Computed values

Formula	Space group	Case	Functional	Remark	Result	experiment
ZrTeS4	-	substitutional Br impurity at the S site (BrS) (next to 2 Te and 1 Zr) in a sheet, 1/48 substitution	DFT-HSE06	doubtful: the cells may differ in a second way, such as a distortion that only some of them made, so their differences needn't come from the stated change	calculated largest spacing between adjacent energy levels near the Fermi level 1.597 eV	-
Sc3Se2	Pnma	In substituting for Sc (site 2 of 3), 1 in 24	MACE-MPA-0 (machine-learned potential)	-	substitution energy E_sub 1.13 eV	-
PtIn2	Fm-3m, #225	substitutional Ru impurity at the Pt site (RuPt), 1/8 substitution	TPSS	doubtful: it includes the strain energy of another functional's geometry	substitution energy E_sub 1.76 eV	-
Sc3GaN4	C2/m, #12	substitutional Si impurity at the Ga site (SiGa), 1/4 substitution	DFT-HSE06	-	substitution energy E_sub 0.12 eV	-
AcFBrI	R3m, #160	atomically thin sheet, 3 layers thick	HSE06+D3(BJ)	doubtful	ionization energy 7.13 eV	-
Zr2TaSi2	P4/mbm	-	TM	-	electronic density of states near the Fermi level (within about 0.2 eV) 0.413 states/eV per atom	-
SrCa3Zn	Cm, #8	neutral Zn on the Sr site (ZnSr) (12-fold site), 30-site supercell	r2SCAN+SOC	-	electronic density of states near the Fermi level (within about 0.4 eV) 0.989 states/eV per atom	-
tolovkite (IrSbS)	P213	-	DFT-HSE06	-	mean atomic volume 18.3 A^3/atom	IrSbS (Pca21): volume = 18.23 Å³/atom (diffraction)
LaAuS2	Pmma, #51	neutral S self-interstitial (S_i), 32-site supercell	B3LYP	-	calculated largest spacing between adjacent energy levels near the Fermi level 1.398 eV; calculated HOMO-LUMO gap 1.398 eV	-
LaGdCd6	P-6m2, #187	-	DFT-HSE06	-	calculated E_gap 0.00 eV	-
KNaPtTe2	Cmc21, #36	substitutional Br impurity at the Te site (BrTe) (7-fold site), 1/12 substitution	r2SCAN+D3(BJ)-ATM	doubtful: it includes the strain energy of another functional's geometry	substitution energy E_sub 0.09 eV	-
Nb6NiAu	Pm-3	neutral Nb vacancy, 32-atom cell	DFT-PBEsol	-	electronic density of states near the Fermi level (within about 0.4 eV) 1.084 states/eV per atom	-